Calculations on Zn₂AsN₃ (Cmc2₁) with r²SCAN yield a one-third of the trace of the high-frequency dielectric tensor of 5.756 and a directionally averaged long-wavelength refractive index of 2.399.
Calculations on strontium indium sulfide (SrIn₂S₄) (I422) with EV93 yield a one-third of the trace of the high-frequency dielectric tensor of 4.955, a directionally averaged long-wavelength refractive index of 2.226 and a birefringence (ne − no) of 0.265.
Calculations on BaSr4Te5 (C2/m) with GGA-PBEsol yield a one-third of the trace of the high-frequency dielectric tensor of 6.241 and a directionally averaged long-wavelength refractive index of 2.498.
Calculations on cubic perovskite cesium tantalate with r²SCAN yield a one-third of the trace of the high-frequency dielectric tensor of 5.695, a directionally averaged long-wavelength refractive index of 2.386 and a birefringence (ne − no) of 0.000.
Calculations on SrNiSeO6 (P312) with GGA-PBEsol (remark: doubtful) yield a one-third of the trace of the high-frequency dielectric tensor of 5.997 and a directionally averaged long-wavelength refractive index of 2.449.
With EV93, we obtain for CaTl₂F₄ (I4/mmm) a one-third of the trace of the high-frequency dielectric tensor of 2.964, a directionally averaged long-wavelength refractive index of 1.722 and a birefringence (ne − no) of 0.036.
Measurements on BeSe (F-43m) find an electronic permittivity of 6.1. With HLE16, we obtain for beryllium selenide (BeSe) (P4₂/mnm) a one-third of the trace of the high-frequency dielectric tensor of 4.830, a directionally averaged long-wavelength refractive index of 2.198 and a birefringence (ne − no) of -0.018.
With r²SCAN, we obtain for KCs₃S₂ (P-4m2) a one-third of the trace of the high-frequency dielectric tensor of 3.205, a directionally averaged long-wavelength refractive index of 1.790 and a birefringence (ne − no) of 0.001.
Calculations on MgLu2GeO6 (R3) (on the lattice of MgIn2GeO6) with r2SCAN+D3(BJ)-ATM yield a one-third of the trace of the high-frequency dielectric tensor of 3.821, a directionally averaged long-wavelength refractive index of 1.955 and a birefringence (ne − no) of -0.029.
With r2SCAN+D3(BJ), we obtain for NbRb₂CsSe₃Te (Cm) a one-third of the trace of the high-frequency dielectric tensor of 4.104 and a directionally averaged long-wavelength refractive index of 2.026.
Calculations on aluminum niobate (AlNbO₄) (F-43m) with AM05 yield a one-third of the trace of the high-frequency dielectric tensor of 2.319, a directionally averaged long-wavelength refractive index of 1.523 and a birefringence (ne − no) of 0.000.
Calculations on Li7O2Cl3 (I4/mmm) (at 6 GPa) with AM05 yield a one-third of the trace of the high-frequency dielectric tensor of 3.222, a directionally averaged long-wavelength refractive index of 1.795 and a birefringence (ne − no) of -0.004.
Calculations on Mg₃HgTe₄ (Amm2) with GGA-PBEsol (remark: doubtful) yield a one-third of the trace of the high-frequency dielectric tensor of 7.677 and a directionally averaged long-wavelength refractive index of 2.771.
With GGA-PBEsol, we obtain for Ba2ZnNAs (P21/m) (remark: doubtful) a one-third of the trace of the high-frequency dielectric tensor of 9.974, an isotropic average of the lattice thermal conductivity tensor at room temperature of 2.057 W/(m K), an average lattice thermal conductivity of the isotopically pure crystal at room temperature of 2.065 W/(m K) and a directionally averaged long-wavelength refractive index of 3.158.
Calculations on indium germanate (In₂Ge₂O₇) (C2/m) (at 12 GPa) with HLE16 yield a one-third of the trace of the high-frequency dielectric tensor of 3.129 and a directionally averaged long-wavelength refractive index of 1.769.
With GGA-PBEsol, we obtain for In2Al2P3As (R3m) (+2% uniaxial strain along [0001], other dimensions held) (remark: doubtful) a one-third of the trace of the high-frequency dielectric tensor of 10.33 and a directionally averaged long-wavelength refractive index of 3.214.
As measured, unstrained PbTiO3 (P4mm) has an electronic permittivity of 7 (300 K). As measured, unstrained PbTiO3 (tetragonal, P4mm) has a refractive index of 2.75 (at 589 nm). With LDA, we obtain for macedonite (lead titanate) (+1.5% shear strain between [001] and [100]) a one-third of the trace of the high-frequency dielectric tensor of 6.564 and a directionally averaged long-wavelength refractive index of 2.562.
Calculations on Al₄GaInP₂As₄ (Cm) (+3% biaxial strain in the (100) plane, other dimensions held) with GGA-PBEsol (remark: doubtful) yield a one-third of the trace of the high-frequency dielectric tensor of 10.71 and a directionally averaged long-wavelength refractive index of 3.273.
Calculations on Zn₂CdMgS₄ (I-42m) with LDA yield a one-third of the trace of the high-frequency dielectric tensor of 5.654, a directionally averaged long-wavelength refractive index of 2.378 and a birefringence (ne − no) of -0.005.
Calculations on ZnCd₂BeTe₄ (R3m) with SG4 (remark: doubtful) yield a one-third of the trace of the high-frequency dielectric tensor of 8.767 and a directionally averaged long-wavelength refractive index of 2.961.
Calculations on Li₂RbCsI₄ (Imm2) (+2% biaxial strain in the (100) plane, other dimensions held) with GGA-PBEsol yield a one-third of the trace of the high-frequency dielectric tensor of 3.131 and a directionally averaged long-wavelength refractive index of 1.769.
Calculations on rhodium trifluoride (RhF₃) (R-3c) with LDA (remark: doubtful) yield a one-third of the trace of the high-frequency dielectric tensor of 8.925 and a directionally averaged long-wavelength refractive index of 2.987.
With AM05, we obtain for gallium vanadate (GaVO₄) (Fd-3m) a one-third of the trace of the high-frequency dielectric tensor of 4.665, a directionally averaged long-wavelength refractive index of 2.160 and a birefringence (ne − no) of 0.000.
With r²SCAN, we obtain for LiZrNO (Pmmn) a one-third of the trace of the high-frequency dielectric tensor of 5.941 and a directionally averaged long-wavelength refractive index of 2.438.
Calculations on CdZnSr₄P₂As₂ (Pm) with r2SCAN+D3(BJ) (remark: doubtful) yield a one-third of the trace of the high-frequency dielectric tensor of 8.555 and a directionally averaged long-wavelength refractive index of 2.925.
With GGA-PBEsol, we obtain for PbPt₂Zr₂Si (R3m) (remark: doubtful) a one-third of the trace of the high-frequency dielectric tensor of 18.19 and a directionally averaged long-wavelength refractive index of 4.265.
With GGA-PBEsol, we obtain for Zr₂HfSiC₄ (P3m1) (remark: doubtful) a one-third of the trace of the high-frequency dielectric tensor of 15.44 and a directionally averaged long-wavelength refractive index of 3.929.
With GGA-PBEsol, we obtain for Mg2Sn3O8 (C2/m) a one-third of the trace of the high-frequency dielectric tensor of 3.765 and a directionally averaged long-wavelength refractive index of 1.940.
With GGA-PBEsol, we obtain for NaAgMgSnS4 (I-4) (remark: doubtful) a one-third of the trace of the high-frequency dielectric tensor of 5.511 and a directionally averaged long-wavelength refractive index of 2.348.
Calculations on barium zirconium sulfide (BaZrS₃) (R-3c) with GGA-PBEsol (remark: doubtful) yield a one-third of the trace of the high-frequency dielectric tensor of 10.44 and a directionally averaged long-wavelength refractive index of 3.231.
With GGA-PBEsol, we obtain for cesium hexabromoniobate(V) (CsNbBr₆) (R-3m) a one-third of the trace of the high-frequency dielectric tensor of 4.630 and a directionally averaged long-wavelength refractive index of 2.152.
With GGA-PBEsol, we obtain for BiSbO₃ (Pna2₁) a one-third of the trace of the high-frequency dielectric tensor of 5.702 and a directionally averaged long-wavelength refractive index of 2.388.